Calculated properties

Formula	Symmetry	Case	Theory	Remark	Result	measured
Hf3TaS2Se6	P2/m	2D sheet, 1 layer thick	rVV10	-	cleavage energy Ecl 0.41 J/m2	-
thortveitite (scandium disilicate)	-	copper on the silicon site (CuSi), doped with 25% copper	LAK	-	M_tot per cell 3 μ_B; largest local magnetic moment (spin contribution) 1.132 μ_B	-
Mg-Au-Bi compound MgAu5Bi	P4/mmm	silver on the gold site (AgAu) (12-fold site), 1/20 substitution	HSE06 hybrid DFT	-	density of states within about 0.4 eV of the Fermi energy 0.305 states/eV per atom	-
MgCd2Sn3O6	P1	-	HSE06+D3(BJ)	-	calculated max. energy gap near EF 2.593 eV; calculated E_LUMO − E_HOMO 2.593 eV	-
Ti5Si3O	P63/mcm	-	HSE06 hybrid DFT	-	single-crystal elastic constant C33 344.3 GPa; single-crystal elastic constant C44 128.7 GPa; VRH Poisson's ratio 0.209	-
tin monosulfide (SnS)	P4/m	tellurium on the sulfur site (TeS) (site 1 of 2), 1/16 substitution	rVV10	-	energy of substitution 0.75 eV	-
CaAg3Ga3	P21/m	(001) surface, 8.9 Å film	vdW-DF-C09	-	density of states within about 0.2 eV of the Fermi energy 0.402 states/eV per atom	-
Ta2WMn	Fm-3m	(110) surface, 11.1 Å film	DFT (PBEsol)	-	WF 4.81 eV	-
aluminum arsenide (AlAs)	-	(1 1 0) facet, slab thickness = 12.1 Å	r2SCAN meta-GGA	-	IP 5.62 eV	AlAs (F-43m): ionisation energy = 6 eV
Cd3ZnS2Te2 (11-20)	P3m1	slab thickness = 4.3 Å	N12-SX	-	calculated smallest valence-to-conduction band gap at the same k-point 3.319 eV	-
Pd3AuBi2Sb6 (palladium gold bismuth antimonide)	R-3	(0001) facet, slab thickness = 3.7 Å	r2SCAN+SOC	-	WF 4.23 eV	-
HfZrS3Te	P2/m	niobium on the hafnium site (NbHf) (4-fold site), 1/4 substitution	HSE06+D3(BJ)	doubtful	M_tot per cell 1 μ_B; largest local magnetic moment (spin contribution) 0.659 μ_B	-
LaHfNbN3 (lanthanum hafnium niobium nitride)	P21/m	neutral antisite hafnium on the niobium sublattice (HfNb), 24-atom simulation cell	HISS	-	density of states within about 0.4 eV of the Fermi energy 0.213 states/eV per atom	-
BaBiO3	R3	neutral Bi vacancy (site 1 of 2), 30-atom cell	HSE06 hybrid DFT	doubtful: the moment doesn't fit the electron count, so bands are partly filled on this k-mesh	calculated max. energy gap near EF 0.492 eV; calculated E_LUMO − E_HOMO 0.000 eV; M_tot per cell 1.5 μ_B; largest local magnetic moment (spin contribution) 0.609 μ_B	-
Ba2CdAsBi	Cmc21	(110) surface, 13.7 Å film	HSE06 hybrid DFT	-	IP 2.81 eV	-
Co-Al compound Co5Al6	C2/m	cadmium on the aluminum site (CdAl) (12-fold site), 1/18 substitution	r2SCAN meta-GGA	-	energy of substitution 2.13 eV	-
Pd-Ni-In compound PdNiIn2	Fm-3m	-	DFT (PBEsol)	-	single-crystal elastic constant C44 58.11 GPa; VRH Poisson's ratio 0.386; longitudinal sound speed in the polycrystalline material 4.240 km s⁻¹; speed of sound (shear waves, polycrystal) 1.827 km s⁻¹; θD from elastic constants 243.3 K	-
rutile WO2	P42/mnm	(101) surface, 7.1 Å film	r2SCAN meta-GGA	-	density of states within about 0.2 eV of the Fermi energy 0.307 states/eV per atom	-
4H-silicon carbide	P63mc	sodium on the silicon site (NaSi) (site 2 of 2), 1/16 substitution	DFT (PBEsol)	-	calculated E_LUMO − E_HOMO 0.000 eV	-
Ti-Ga compound Ti5Ga3	I4/mcm	-	HISS	-	calculated band gap Eg 0.00 eV	-
ZnGeSn2O6	R3	Al substituting for Zn, 1 in 4	HSE06 hybrid DFT	doubtful: the cells may differ in a second way, such as a distortion that only some of them made, so their differences needn't come from the stated change	calculated max. energy gap near EF 1.463 eV	-
Ba5As2	C2/c	(001) surface, 4.3 Å film	DFT (PBEsol)	-	surface energy per unit area 0.41 J/m2	-
Pd5Sn	R32	-	DFT (PBEsol)	-	density of states within about 0.4 eV of the Fermi energy 0.750 states/eV per atom	-
CdZnS2	Pmn21	(110) surface, 3.4 Å film	HSE06 hybrid DFT	-	IP 6.52 eV	-
CaIrO3-type magnesium metasilicate	-	-	SevenNet-0 (machine-learned potential)	-	formation energy per atom -2.59 eV per atom	MgSiO3 (enstatite, Pbca): formation enthalpy = -1550 kJ/mol (298 K)
Ti-Sn compound Ti3Sn	Pm-3m	cadmium on the tin site (CdSn), 1/8 substitution	DFT (PBEsol)	-	energy of substitution 1.15 eV	-
BaMn2Ge2 (barium manganese germanide)	I4/mmm	-	DFT (PBEsol)	-	density of states within about 0.2 eV of the Fermi energy 0.607 states/eV per atom; DOS spin polarization near EF -47.72 %; largest local magnetic moment (spin contribution) 2.265 μ_B	ordered moment = 3.6 μB (for Mn, 2 K, neutron diffraction)
ScPdSi (scandium palladium silicide)	P31m	neutral scandium self-interstitial (Sc_i), 27-atom supercell, referenced to the pure elements	r2SCAN meta-GGA	doubtful	E_f 3.39 eV	-
calcium fluoride (CaF2)	Fm-3m	(3 1 1) facet, slab thickness = 8.2 Å	r2SCAN+D4	-	surface energy per unit area 1.22 J/m2	CaF2 (Fm-3m): surface energy = 0.45 J/m² (experimental)
In5As3Sb2	C2/m	neutral antisite arsenic on the indium sublattice (AsIn) (site 1 of 3), 30-atom supercell, referenced to the pure elements	MACE-MPA-0 (machine-learned potential)	-	E_f 0.37 eV	-
Hf2Mo3Ge4 (hafnium molybdenum germanide)	P21/c	-	r2SCAN+D3(BJ)	-	formation energy per atom -0.44 eV per atom	-
Sc-Ni-Sn compound ScNiSn	P-62m	-	r2SCAN meta-GGA	-	a-axis length 7.141 angstrom; unit-cell parameter c 3.580 angstrom; crystal density 7.006 g/cm³; nearest-neighbor distance averaged over all atoms 2.694 angstrom; minimum interatomic distance 2.620 angstrom	a = 7.202, c = 3.533 Å